Simulation summary

formula, symmetry, case, functional, remark, result, observed
FeSr2O3Cl(100) surface, "P4/nmm, tetragonal", t_film = 7.7 Å, GGA-PBEsol, "not the ground state; doubtful: differences from other cells or methods may come from unequal k-meshes, smearings or other settings", largest atomic spin magnetic moment 3.310 Bohr magnetons, -
Cu2Ni, -, "slab cut parallel to the (010) plane, around 11 angstroms thick, outermost copper swapped out for silver", LDA, doubtful, largest atomic spin magnetic moment 0.156 Bohr magnetons, -
zinc-blende SiGe, F-43m, "neutral H interstitial, 54-atom cell", HSE06, -, largest atomic spin magnetic moment 0.175 Bohr magnetons, -
GdLuO3, Pnma, -, GGA-PBE, -, largest atomic spin magnetic moment 6.783 Bohr magnetons, -
wolframite WNiO4(001) surface, -, t_film = 7.3 Å, PBE+U, -, largest atomic spin magnetic moment 1.754 Bohr magnetons, -
Bi2MnTe4, "R-3m, rhombohedral", -, r2SCAN+D3(BJ), -, largest atomic spin magnetic moment 4.379 Bohr magnetons, "ordered moment 4.04 μB (for Mn, 10 K, neutron powder diffraction)"
CdCl2-type CoCl2, -, "2D form, 2 layers thick", PBEsol0, -, largest atomic spin magnetic moment 2.681 Bohr magnetons, -
Ti12Si12C23As, "P3m1, trigonal", -, GGA-PBEsol, "doubtful: the moment doesn't fit the electron count, so bands are partly filled on this k-mesh", largest atomic spin magnetic moment 0.083 Bohr magnetons, -
Pt2VSe6, "C2/m, monoclinic", "2D form, 2 layers thick", GGA-PBE, "doubtful: the cells may differ in a second way, such as a distortion that only some of them made, so their differences needn't come from the stated change", largest atomic spin magnetic moment 1.489 Bohr magnetons, -
delafossite LaCuO2, R-3m, "neutral La-on-Cu antisite, 32-atom cell", PBE+D3(BJ), -, largest atomic spin magnetic moment 0.000 Bohr magnetons, -
AlIn3Sc2N6, "Pm, monoclinic", "Pb on the In site (site 2 of 3), 1 in every 6 substituted", mBJ, -, largest atomic spin magnetic moment 0.188 Bohr magnetons, -
FeBr3, "R-3, rhombohedral", -, r2SCAN+rVV10, -, largest atomic spin magnetic moment 3.907 Bohr magnetons, "ordered moment 4.9 μB (single crystal, for Fe, 4.8 K, single-crystal neutron diffraction)"
tetragonal scheelite VBiO4, "I41/a, tetragonal", "Cl on the O site, 3.12% Cl doping", GGA-PBEsol, "doubtful: differences from other cells or methods may come from unequal k-meshes, smearings or other settings", largest atomic spin magnetic moment 0.587 Bohr magnetons, -
CoCuRh4O8, F-43m, -, LDA, -, largest atomic spin magnetic moment 2.341 Bohr magnetons, -
Ruddlesden-Popper MnSr2O4, -, -, r²SCAN, not the ground state, largest atomic spin magnetic moment 2.767 Bohr magnetons, "ordered moment 2.42 μB (K2NiF4 type, for Mn, along c, neutron diffraction)"
Ag, -, "slab cut parallel to the (0001) plane, around 14 angstroms thick, outermost silver swapped out for iron", GGA-PBE, doubtful, largest atomic spin magnetic moment 3.069 Bohr magnetons, -
HfTi2VO8, P2, -, GGA-PBEsol, -, largest atomic spin magnetic moment 0.884 Bohr magnetons; ΔH_mix relative to Ti3VO8 (C222) and Hf3VO8 (C222) 6.740 meV/atom, -
NiClBr, "R3m, rhombohedral", -, r²SCAN, -, largest atomic spin magnetic moment 1.530 Bohr magnetons, -
CrCuS2(11-20) surface, "R3m, rhombohedral", t_film = 5.2 Å, GGA-PBEsol, -, largest atomic spin magnetic moment 3.005 Bohr magnetons, -
TiInF4, "P-43m, cubic", -, GGA-PBEsol, -, largest atomic spin magnetic moment 0.865 Bohr magnetons, -
MnS, "R-3m, rhombohedral", -, r²SCAN, -, largest atomic spin magnetic moment 4.268 Bohr magnetons, "MnS (α, Fm-3m): ordered moment 5 μB (for Mn, 4.2 K)"
Bi2MnS4, "R-3m, rhombohedral", -, rev-vdW-DF2, -, largest atomic spin magnetic moment 4.267 Bohr magnetons, -
Mn3Cs2S4, "Ibam, orthorhombic", -, LDA, "not the ground state; doubtful: the moment doesn't fit the electron count, so bands are partly filled on this k-mesh", largest atomic spin magnetic moment 4.024 Bohr magnetons, -
BiSbMnFeO6, "R3, rhombohedral", -, LDA, -, largest atomic spin magnetic moment 3.632 Bohr magnetons, -
H2FeO2, "P-3m1, trigonal", "2D form, 2 layers thick", rev-vdW-DF2, -, largest atomic spin magnetic moment 3.609 Bohr magnetons, -
Ca2Ge, I4/mmm, "Na substituting for Ca, under +1.5% of biaxial strain in the (001) plane, 1 in 16", GGA-PBE, -, largest atomic spin magnetic moment 0.037 Bohr magnetons, -
Sn2S3Se, "P3m1, trigonal", "N on the S site (site 6 of 6), 1 in every 18 substituted", PBE+D3(BJ), -, largest atomic spin magnetic moment 0.495 Bohr magnetons, -
HfTaCr4N6, P3m1, -, HSEsol, not the ground state, largest atomic spin magnetic moment 2.463 Bohr magnetons, -
tungstenite (WS2), "P63/mmc, hexagonal", "neutral W vacancy defect, +2.4% biaxial strain in the (0001) plane, 24-atom supercell", LDA, -, largest atomic spin magnetic moment 0.001 Bohr magnetons, -
AlInCu2O4, "P-3m1, trigonal", "neutral In vacancy defect, 32-site supercell", GGA-PBE, -, largest atomic spin magnetic moment 0.272 Bohr magnetons, -
InSb, -, "neutral Sb vacancy defect, 32-site supercell", HSE06, -, largest atomic spin magnetic moment 0.034 Bohr magnetons, -
AuCrS2, R-3m, -, LAK, -, largest atomic spin magnetic moment 2.976 Bohr magnetons, -